Simulation summary

As measured, ZrTe (P-6m2) has a volume of 23.63 Å³/atom (diffraction).
Q: What does PET-OMAD-S (machine-learned potential) give for zirconium monotelluride [P4/nmm, tetragonal] (remark: doubtful: it relaxed to a cell whose proportions differ from the given one's by over 8%)?
A: The volume per atom is 26 Å^3/atom.

Q: What does B1WC give for CdZnO₂ [I4̄2d, tetragonal]?
A: The volume per atom is 14 Å^3/atom.

Q: What does rVV10 give for ZrHfS₃Te [P3m1, trigonal] (-1% (0001) biaxial strain)?
A: The volume per atom is 25 Å^3/atom.

Experiment gives unstrained SiO2 (C2221) a volume of 15.08 Å³/atom (diffraction).
Q: What does PBEsol give for orthorhombic tridymite (SiO2) [C2221] (+1% biaxial strain in the (100) plane)?
A: The volume per atom is 16 Å^3/atom.

When unstrained InP (F-43m) is measured, the volume is 25.03 Å³/atom (diffraction).
Task: estimate the r2SCAN result for indium phosphide (-0.75% (110) biaxial strain).
Answer: volume per atom 25 Å^3/atom

Task: estimate the PBEsol result for LuBiO₄ [C2/c, monoclinic].
Answer: volume per atom 13 Å^3/atom

Q: What does PBEsol give for Pt₅InAs [P4/mmm, tetragonal]?
A: The volume per atom is 16 Å^3/atom.

Task: estimate the WC result for MgZnO₂ [Cmmm, orthorhombic] (+1% (001) biaxial strain).
Answer: volume per atom 13 Å^3/atom

Task: estimate the PET-MAD-S 1.6 (machine-learned potential) result for Cs2KRhCl6 [Fm-3m].
Answer: volume per atom 30 Å^3/atom

Measurements on CsNbF6 (R-3) find a volume of 18.22 Å³/atom (diffraction).
Q: What does HSE06 give for cesium hexafluoroniobate [R3̄m, rhombohedral]?
A: The volume per atom is 20 Å^3/atom.

Q: What does r2SCAN+D4 give for Ba₂CaS₃ [P3̄m1, trigonal]?
A: The volume per atom is 29 Å^3/atom.

Experimentally, Ti3Al (P63/mmc) has a volume of 16.72 Å³/atom (300 K, diffraction).
Q: What does MACE-MPA-0 (machine-learned potential) give for trititanium aluminide [Fmmm, orthorhombic]?
A: The volume per atom is 17 Å^3/atom.

Task: estimate the PET-OMAD-S+D3(BJ) (machine-learned potential) result for HgZn₃S₃Te [P3m1, trigonal].
Answer: volume per atom 22 Å^3/atom

Task: estimate the SG4 result for MgCdTe₂ [P4̄m2, tetragonal] (-1.2% (001) biaxial strain).
Answer: volume per atom 33 Å^3/atom

Task: estimate the r2SCAN+rVV10 result for NiCu₂ [Cmcm, orthorhombic].
Answer: volume per atom 11 Å^3/atom

Task: estimate the PET-OMat-S (machine-learned potential) result for Cu2GeS4 [I-42m].
Answer: volume per atom 20 Å^3/atom

Task: estimate the r2SCAN result for TaCo₂In [Fm3̄m, cubic].
Answer: volume per atom 14 Å^3/atom

Task: estimate the HSE06 result for In₂GaAlP₃Sb [Cm, monoclinic].
Answer: volume per atom 25 Å^3/atom

Measurements on unstrained Ca3Cu2Zn2P4 (P-3m1) find a volume of 18.71 Å³/atom (diffraction).
Q: What does r2SCAN+rVV10 give for Ca₃Cu₂Zn₂P₄ [P3̄m1, trigonal] (under uniaxial strain of -1.5% in the [0001] direction)?
A: The volume per atom is 18 Å^3/atom.

Task: estimate the LDA result for PdTe₅ [Cmmm, orthorhombic] (under 1.5 GPa).
Answer: volume per atom 28 Å^3/atom

Q: What does PET-OMat-S (machine-learned potential) give for PdPtAuCu₂ [Cm, monoclinic] (under 5 GPa)?
A: The volume per atom is 14 Å^3/atom.

Task: estimate the Stillinger-Weber (force field) result for HgZnSeTe [P3m1, trigonal].
Answer: volume per atom 28 Å^3/atom

Task: estimate the SevenNet-l3i5 (machine-learned potential) result for RhPt₂Ga₂ [P3̄m1, trigonal].
Answer: volume per atom 16 Å^3/atom

Task: estimate the r2SCAN result for GaIn₃As₄ [Pmn2₁, orthorhombic].
Answer: volume per atom 27 Å^3/atom